[HSEsol] GaB2As3 (space group Cmc2_1): computed lowest direct bandgap = 1.996 eV
[HSE06@PBE] alpha-cristobalite germanium dioxide, (001)-oriented surface, 9.0 Å film: E_vac − E_CBM = 5.32 eV
[r2SCAN meta-GGA] MoSiC2 (space group P6_3mc), antimony replacing silicon (Sb_Si), 1 in 8: substitution energy = 2.99 eV
[MACE-MPA-0 (machine-learned potential)] Ga2AlInO6 (space group R3): polycrystalline transverse sound velocity = 3.704 km/s, Debye temperature ΘD from the average sound velocity = 564.8 K
[HSE06@PBE] orthorhombic antimony selenide (space group Pnma), ultrathin sheet, 2 layers: E_vac − E_VBM = 5.31 eV [experimental value: Sb2Se3 (orthorhombic, Pbnm setting, Pnma): ionisation energy 5.13 eV ((100) face, XPS valence band edge and secondary electron cut-off)]
[MACE-MPA-0 (machine-learned potential)] In6PAs3Sb2 (space group Pmm2), neutral copper interstitial defect (Cu_i), 24-atom cell, from the pure elements: E_form = 1.23 eV
[PW91] Al2PAs (space group P-4m2), zinc replacing aluminum (Zn_Al) (next to 4 P), 1 in 16: computed largest spacing between adjacent energy levels near the Fermi level = 1.486 eV, computed electronic gap between occupied and empty levels = 0.000 eV
[HSE03] PtPdSe4 (space group P2_1/c), (010)-oriented surface, 11.6 Å film (remark: doubtful: the step to a band edge, which was taken from another method's bands, may not hold here): computed E_gap = 0.00 eV
[rSCAN] fcc magnesium, lithium on a lattice site (Li_Mg), 1 in 27: substitution energy = -0.08 eV
[PET-OMAD-S (machine-learned potential)] Li2AgCd (space group F-43m): E_f = -0.23 eV/atom
[DFT (PBE)] Co3NiSi8 (space group Pmmm), neutral silicon vacancy (V_Si) (next to 4 Co), 24-atom cell: average nearest-neighbor outward relaxation at the defect site = -0.093 Å, greatest distance moved by any host atom = 0.115 Å
[DFT (PBE)] GaAlO3 (space group R3), Zn substituting for Al (site 2 of 2), 1 in 8 (remark: doubtful: it includes the strain energy of another functional's geometry): substitution energy = 5.74 eV
[DFT (PBEsol)] hcp rhodium (space group P6_3/mmc), (10-11)-oriented surface, 6.2 Å film: mean nearest-neighbour (NN) spacing = 2.620 Å, film thickness (nucleus to nucleus) = 4.303 Å, minimum interatomic distance = 2.613 Å
[DFT (PBE)] WSiGe (space group Cmmm), tin replacing germanium (Sn_Ge), 8.33% Sn: density of states within about 0.4 eV of the Fermi energy = 0.196 states/eV per atom
[MACE-MPA-0 (machine-learned potential)] BaCaGa4P4 (space group P-3m1): V/N = 22.6 Å^3/atom
[PET-OMat-S (machine-learned potential)] D022 tantalum trialuminide (space group I4/mmm), (100)-oriented surface, 3.9 Å film: surface energy per unit area = 1.85 J m⁻²
[DFT (PBEsol)] Ga2Al2As3Sb (space group R3m), (11-20)-oriented surface, 10.2 Å film: E_vac − E_CBM = 4.45 eV
[DFT (PBEsol)] C15 LuFe2, scandium replacing lutetium (Sc_Lu), 25% Sc: density of states within about 0.4 eV of the Fermi energy = 0.913 states/eV per atom, DOS spin polarization near EF = -1.37 %, total spin magnetic moment of the cell = 11.71 Bohr magnetons, largest single-site spin moment (m_max) = 1.759 Bohr magnetons
[HSEsol] rutile titanium dioxide, (100)-oriented surface, 6.9 Å film: E_vac − E_VBM = 8.95 eV [experimental value: TiO2 (P42/mnm): ionisation energy 8.2 eV ((110) face)]
[PET-MAD-S 1.6 (machine-learned potential)] cubic cesium lead fluoride (space group Pm-3m): Voigt–Reuss–Hill shear modulus = 16.72 GPa, Young's modulus (Voigt–Reuss–Hill average) = 44.44 GPa, elastic modulus C11 = 93.76 GPa, elastic modulus C12 = 17.98 GPa, elastic modulus C44 = 8.97 GPa, Poisson's ratio from the Hill-averaged bulk and shear moduli = 0.329
[DFT (PBEsol)] Fe3Co3NiPd2 (space group P31m), (10-10) surface, 11.5 Å film: mean nearest-neighbour (NN) spacing = 2.419 Å, film thickness (nucleus to nucleus) = 10.48 Å, minimum interatomic distance = 2.288 Å
[DFT (PBEsol)] CdO (space group Fm-3m) (remark: doubtful): longitudinal wave velocity of the polycrystalline aggregate = 5.108 km/s, polycrystalline transverse sound velocity = 2.534 km/s, Debye temperature ΘD from the average sound velocity = 359.9 K [experimental value: Debye temperature 255 K (NaCl structure, diffraction, neutral-atom scattering factors, X-ray Debye-Waller factors)]
[DFT (PBEsol)] lithium (space group Im-3m), (110)-oriented surface, 12.1 Å film: electron work function = 3.27 eV [experimental value: Li (Im-3m): work function 2.9 eV]
[DFT (PBEsol)] vacancy-ordered double perovskite cesium hexachloromolybdate(IV) (space group Fm-3m), neutral chlorine self-interstitial (Cl_i), 36-atom cell, from the pure elements (remark: doubtful: it includes the strain energy of another functional's geometry): E_form = 0.34 eV